DFT results

AlB2Ru2 in P4/mbm
functional: vdW-DF3-opt2
volume: 10 A^3/atom

CuBC4N4 in P-43m, -1.6% biaxial strain in the (001) plane
functional: r²SCAN+D4
volume: 15 A^3/atom

CdCu2GeTe4 in I-42m
functional: vdW-DF3-opt2
volume: 29 A^3/atom

O3Rb2Te in P321, +1.5% isotropic strain within the (0001) plane
functional: DFT-PBEsol
volume: 23 A^3/atom
measured: unstrained O3Rb2Te (C2/m): volume = 22.73 Å³/atom (diffraction)

AlBGa2N4 in P-42m, +1.5% isotropic strain within the (001) plane
functional: SOGGA
volume: 10 A^3/atom

Ag2HgS4Sn in I-42m, +1% uniaxial strain parallel to [001]
functional: MACE-MPA-0 (machine-learned potential)
volume: 26 A^3/atom

CGe4Sn in I-4m2, 2 GPa
functional: PET-OMat-S (machine-learned potential)
volume: 21 A^3/atom

Al2NbRu4Ti in P4/mmm
functional: PET-OMAD-S (machine-learned potential)
volume: 14 A^3/atom